Computed values

We ran DFT-HSE06 on trigonal Tl$_2$LiTiCl$_6$ (P$\bar{3}$m1) and found that its magnetic moment per atom is 0.10 μ_B/atom. When cubic NbCu$_7$ (Fm$\bar{3}$m) (-0.8% biaxial strain in the (001) plane) is calculated with DFT-r2SCAN (remark: doubtful), the magnetic moment per atom is 0.23 μ_B/atom. When monoclinic VSnSe$_4$ (C2/m) (on the lattice of VPtSe4) is calculated with r2SCAN+rVV10, the magnetic moment per atom is 0.19 μ_B/atom. We ran HSE12s on Co5WSi4 (P4/mmm) and found that its magnetic moment per atom is 0.65 μ_B/atom. We ran DFT-PBEsol on rhombohedral TlAgMnSnCl$_6$ (R3) and found that its magnetic moment per atom is 0.50 μ_B/atom. When trigonal HfVSn$_3$S$_{10}$ (P3m1) is calculated with PBE0-1/3, the magnetic moment per atom is 0.07 μ_B/atom. When orthorhombic Ti$_2$W$_3$O$_{12}$ (Pbcn) is calculated with DFT-PBEsol, the magnetic moment per atom is 0.11 μ_B/atom. When monoclinic Ni$_2$Fe (P2/m) (+1.8% shear strain between [010] and [001]) is calculated with DFT-r2SCAN, the magnetic moment per atom is 1.42 μ_B/atom. In experiments on unstrained Ni2Fe (alloy, Fm-3m), the saturation moment per atom is 1.444 μB (2 K, SQUID). We ran PBEsol+SOC on tetragonal CrCu$_2$ZnN (P4/mmm) (-1.5% biaxial strain in the (001) plane) and found that its magnetic moment per atom is 0.24 μ_B/atom. We ran DFT (LDA) on SnTaVS6 (P-31c) and found that its magnetic moment per atom is 0.09 μ_B/atom. We ran DFT-PBEsol on HfTiCoIn (P4mm) (-2% uniaxial strain along [110]) (remark: doubtful) and found that its magnetic moment per atom is 0.21 μ_B/atom. When monoclinic Co$_4$Cu$_3$Al (Cm) is calculated with LDA (VWN), the magnetic moment per atom is 0.60 μ_B/atom.